DFT results

rhombohedral In2Sb2S3Se3 in R3m by DD-RSH-CAM -> computed minimum vertical band gap 1.415 eV
tetragonal strontium thioaluminate in I422 by HSE06 -> computed minimum vertical band gap 5.031 eV
triclinic Nb2O2IBr3 in P1, under uniaxial strain of +1% in the [010] direction by optB88-vdW -> computed minimum vertical band gap 0.689 eV
wurtzite-derived Zn2PN3, under uniaxial strain of +2% in the [100] direction by DD-RSH-CAM -> computed minimum vertical band gap 5.681 eV
orthorhombic Al2SSe2 in Imm2, fixed Ga2SSe2 cell by WC -> computed minimum vertical band gap 2.176 eV
tetragonal SnSi5 in I-4m2 by revPBE0 -> computed minimum vertical band gap 1.609 eV
tetragonal ScYN2 in P4/nmm by HSE06 -> computed minimum vertical band gap 1.035 eV, direction-averaged hole mass m_h (harmonic mean) 0.357 m_0
trigonal Ba2ZnH6 in P-3m1, under biaxial strain of +2.4% in the (0001) plane by DSH -> computed minimum vertical band gap 3.270 eV
trigonal Ba2SrAs2 in P-3m1, under biaxial strain of -0.75% in the (0001) plane by MGGAC -> computed minimum vertical band gap 1.314 eV
rhombohedral tin(II) telluride by MS0 (remark: doubtful: the gap is so narrow that the bands may be crossed or inverted) -> computed minimum vertical band gap 0.138 eV; vs experiment: SnTe (Fm-3m): band gap = 0.3 eV (0 K)
tetragonal Cs2SnCl2I2 in I4/mmm, under biaxial strain of +1.6% in the (100) plane by HSE06 -> computed minimum vertical band gap 2.179 eV, ΔE vs. the undeformed cell 1.922 meV per atom, mean biaxial stress (tension positive) 0.416 GPa; vs experiment: unstrained Cs2SnCl2I2 (I4/mmm): optical gap = 2.62 eV
tetragonal Mg2SeTe in I-42d, P = 6 GPa by DD-RSH-CAM -> computed minimum vertical band gap 4.036 eV
trigonal InAl3P3As in P3m1, fixed InGa3P3As cell by HISS -> computed minimum vertical band gap 2.850 eV
Bi2SSe2 in C2/m by GW (G0W0@r2SCAN) -> computed minimum vertical band gap 1.516 eV
BaCaSe2 in P63/mmc by HSE06 -> computed minimum vertical band gap 3.358 eV
α-tin(II) sulfide, P = 1.5 GPa by PBE0-1/3 -> computed minimum vertical band gap 2.487 eV; vs experiment: SnS (orthorhombic layered Pmcn, Pnma) at ambient pressure: smallest direct gap = 1.29 eV (300 K, polarised photoluminescence)